Computed values

According to PBE+U, orthorhombic Ba3Cr2O7 in Cmce, orthorhombic has a net magnetization of 0.0 Bohr magnetons per atom.

According to GW (G0W0 from PBE), zinc-blende tin carbide has a calculated bandgap of 1.3 eV.

At the PBE0@PBE level, hexagonal Zn4Ga2O7 in P63/mmc, hexagonal (+1.5% [11-20] uniaxial strain) shows a calculated bandgap of 3.5 eV.

In experiments on Ir (Fm-3m), the bulk modulus is 362 GPa. According to r2SCAN, fcc iridium has a bulk elastic modulus of 378 GPa.

At the PET-OMat-S (machine-learned potential) level, monoclinic LaTiFe4Si4 in C2/m, monoclinic (-1.5% [010] uniaxial strain) shows a volume per atom of 15 Å3/atom.

At the PBEsol level, trigonal PbSi5C6 in P3m1, trigonal (+1.6% biaxial strain parallel to (10-10)) shows a strain energy of 7.974 meV/atom and an average in-plane stress (tensile positive) of 7.048 GPa.

According to MACE-MPA-0 (machine-learned potential), orthorhombic CsPbSnCl5 in Fmmm, orthorhombic has a bulk elastic modulus of 10 GPa.

According to PBEsol, hexagonal KZnSb in P63mc, hexagonal has a unit-cell parameter a of 4.513 Å, a cell length c of 11.70 Å, a calculated density of 3.640 g/cm3 and a mean distance to the closest neighbouring atom of 2.889 Å.

According to RPBE, monoclinic Ag3Cu3Sn2 in Pm, monoclinic (+1.5% [010] uniaxial strain) has a density of states within about 0.2 eV of the Fermi energy of 0.285 states/eV per atom, a strain energy of 0.883 meV/atom and an applied uniaxial stress (σ > 0 for tension) of 1.192 GPa.

According to PBEsol, HfZrC2 in R-3m has a formation energy from the elements of -1.0 eV atom⁻¹.

At the PBE level, rhombohedral CaMg3O8 in R-3, rhombohedral shows a volume per atom of 11 Å3/atom.

According to r2SCAN+rVV10, PdAu in R-3m (-1% biaxial strain in the (10-10) plane) has a density of states within about 0.2 eV of the Fermi energy of 0.579 states/eV per atom, a mean Fermi velocity ⟨v_F⟩ of 5.459 10⁵ m/s, a strain energy of 2.356 meV/atom and an average in-plane stress (tensile positive) of -2.375 GPa.

According to PW91, WMoN2 in Imm2 (+2.4% uniaxial strain along [010]) has a density of states within about 0.4 eV of the Fermi energy of 0.567 states/eV per atom.

At the SevenNet-l3i5 (machine-learned potential) level, orthorhombic LiGaVS4 in Imma, orthorhombic (+1% biaxial strain parallel to (100)) shows a volume per atom of 19 Å3/atom.

As measured, NbC (Fm-3m) has a density of 7.82 g/cm³ (cubic, theoretical (fully dense)) and a = 4.47 Å (fcc, 298 K). At the PBE level, rock-salt NbC in Fm-3m shows a calculated density of 7.713 g/cm3, a mean distance to the closest neighbouring atom of 2.244 Å, a unit-cell parameter a of 4.487 Å and a mean distance d_avg of the 6 nearest atoms from the Nb site of 2.244 Å.

At the GW (G0W0 from PBEsol) level, BiBr in C2/m shows a calculated min. direct gap of 1.362 eV.

At the PBEsol level, ZnTiSn in P63/mmc shows a density of states within about 0.2 eV of the Fermi energy of 0.833 states/eV per atom, a spin polarization near E_F of 28.74 % and a largest on-site spin moment of 0.610 Bohr magnetons.

In the lab, MoTe2 (P63/mmc) shows a smallest direct gap of 1.06 eV (roughly, as the A exciton's energy, at an unstated temperature, by spectroscopic ellipsometry, on exfoliated multilayer flakes). According to HSE06@PBE, 2H-molybdenum ditelluride (+2% equibiaxial strain in (0001), other strain components zero) has a calculated min. direct gap of 1.335 eV.

At the PBE+U level, Ag2VAsO6 in P-1 shows a largest on-site spin moment of 0.000 Bohr magnetons.

According to EAM (force field), 4H-copper (+0.5% [11-20] uniaxial strain) (remark: without LO-TO splitting) has a highest-frequency Γ mode without LO–TO splitting of 259 cm⁻¹.

According to PBEsol, cubic KCuH3 in Pm-3m, cubic (cell parameters taken from KCrH3) (remark: without LO-TO splitting) has a highest-frequency Γ mode without LO–TO splitting of 891 cm⁻¹.

According to SevenNet-l3i5 (machine-learned potential), ScGaO3 in R3c has a volume per atom of 11 Å3/atom.

In experiments on MgSnO3 (R-3), a = 5.25, c = 14.09 Å (ilmenite, X-ray diffraction). According to PBEsol, ilmenite magnesium metastannate has a unit-cell parameter a of 5.279 Å, a cell length c of 14.10 Å, a calculated density of 5.593 g/cm3, a mean distance to the closest neighbouring atom of 2.045 Å, a shortest Sn–X distance (X in the first shell) of 2.041 Å and a distance from tin to the furthest atom in its first coordination sphere of 2.139 Å.

At the PBEsol level, tetragonal TiCo2Al in P4/mmm, tetragonal (-1.5% [001] uniaxial strain) shows a mean transverse normal strain of 0.513 %.